formula & space group & system & method & theoretical bandgap energy [eV] & experiment \\
\hline
monoclinic Ag$_2$SiS$_3$ & P2$_1$/c, #14 & - & r2SCAN+rVV10 & 1.82 & - \\
Ag2CO3 & P21/m & - & HSE06 & 1.90 & band gap = 2.5 eV (monoclinic) \\
monoclinic SrLaMgTaO$_6$ & Pc, #7 & - & HSE06 & 5.89 & - \\
cubic AuAs$_2$ & Pa$\bar{3}$, #205 & - & r2SCAN & 0.00 & - \\
monoclinic arsenic telluride & - & - & HSE06 & 0.76 & band gap = 1.0 eV (monoclinic, 0 K) \\
orthorhombic Nb$_2$Pd$_3$Se$_8$ & Pbam, #55 & - & HSE06 & 0.91 & - \\
cubic SrZrO3 & Pm-3m & - & HSE06 & 4.87 & - \\
zinc blende boron phosphide & - & - & HSE06 & 1.95 & band gap = 2.0 eV (300 K) \\
InNbO4 & C2/m & - & r2SCAN & 3.99 & - \\
rhombohedral Bi$_2$MgSnO$_6$ & R3, #146 & - & HSEsol & 4.27 & - \\
MgHfN2 & R-3m & - & DD-RSH-CAM with spin-orbit coupling & 2.41 & - \\
tetragonal BaSr$_3$Zr$_4$O$_{12}$ & P4/mmm, #123 & - & r2SCANh & 4.67 & - \\
zircon-type scandium arsenate & I4$_1$/amd, #141 & - & G0W0 with spin-orbit coupling & 6.86 & - \\
MgHgSe2 & P-4m2 & start: r²SCAN & GW (G0W0@r2SCAN) & 1.84 & - \\
Mn4Al11 & P-1 & - & r2SCAN & 0.00 & - \\
monoclinic Mn$_5$C$_2$ & C2/c, #15 & spin-unpolarized & r2SCAN+rVV10 & 0.00 & - \\
rhombohedral Cd$_5$SeS$_4$ & R3m, #160 & - & HSE06 & 1.67 & - \\
orthorhombic Mg$_2$PtO$_4$ & Imma, #74 & - & HSE06 & 2.90 & - \\
rhombohedral MgZnTeSe & R3m, #160 & - & HSE06 & 2.45 & - \\
In2TeS2 & I41md & - & HSE06 & 2.51 & - \\
scheelite-type barium tungstate & - & - & r2SCAN+rVV10 & 5.20 & - \\
In7Te10 & R32 & - & an optimally tuned hybrid with spin-orbit coupling & 1.85 & - \\
ZnGaAlO4 & Imma & - & HSE06 & 5.08 & - \\
rhombohedral As$_2$Te$_2$Se & R$\bar{3}$m, #166 & - & G0W0 with spin-orbit coupling & 0.53 & As2Te2Se (amorphous): optical gap = 0.83 eV (298 K, photon energy where absorption coefficient is about 8 cm-1, optical transmission) \\